First-principles data

K3NaTa4O12 (space group Im-3m) | r2SCAN | volume: 12.6 Å³/atom
CuSm3GeS7 (space group No. 173) | HSE06 | volume: 21.2 Å³/atom
scandium manganese cobalt silicide ScMn3Co8Si4 (space group No. 221) | r2SCAN | volume: 11.2 Å³/atom
(NO)(AsF6) (space group I213) | r2SCAN+rVV10 | volume: 12.4 Å³/atom
calcium copper selenide CaCu3Se3 (space group No. 194) | r2SCAN+rVV10 | volume: 19.8 Å³/atom
TiNb6MoC8 (space group Fm-3m) | r2SCAN | volume: 11.0 Å³/atom
B19 IrMo, no spin | r2SCAN | volume: 14.7 Å³/atom; vs experiment: IrMo (Pmma): volume 14.64 Å³/atom (diffraction)
titanium tantalum boride TiTa4B10 (space group No. 191) | r2SCAN | volume: 9.0 Å³/atom
intermetallic NaBaCdBi (space group No. 216) | r2SCAN+rVV10 | volume: 33.2 Å³/atom
BaSn2P2 (space group R-3m), no spin | r2SCAN | volume: 27.9 Å³/atom
LiY2Au6 (space group I4/mmm) | r2SCAN | volume: 19.7 Å³/atom
hafnium tantalum carbide Hf4Ta5C6 (space group No. 8) | PBEsol | volume: 13.3 Å³/atom
Ca2AsSe (space group No. 166) | r2SCAN | volume: 26.5 Å³/atom
BiScS3 (space group Pnma) | r2SCAN | volume: 22.5 Å³/atom
intermetallic Ra2Pd2Au (space group No. 64) | PBEsol | volume: 26.7 Å³/atom
ordered Sn0.5Ge0.5Se (space group No. 160) | HSE06+D3 | volume: 25.0 Å³/atom
Al2Be3GeSe4 (space group No. 5) | r2SCAN+rVV10 | volume: 19.5 Å³/atom
TiVH3 (space group R3m) | r2SCAN | volume: 7.8 Å³/atom
titanium tin oxide TiSn5O12 (space group No. 113) | HSE06 | volume: 11.7 Å³/atom
RePbSrLiO6 (space group No. 146) | r2SCAN | volume: 12.4 Å³/atom
Ba2HfZrO6 (space group Fm-3m) | PBEsol | volume: 14.5 Å³/atom
thorium manganese boride ThMnB4 (space group No. 55) | r2SCAN | volume: 10.8 Å³/atom
Rb2AuAs (space group Cmcm) | r2SCAN+rVV10 | volume: 32.0 Å³/atom
AgBSe2 (space group No. 122) | r2SCAN | volume: 19.1 Å³/atom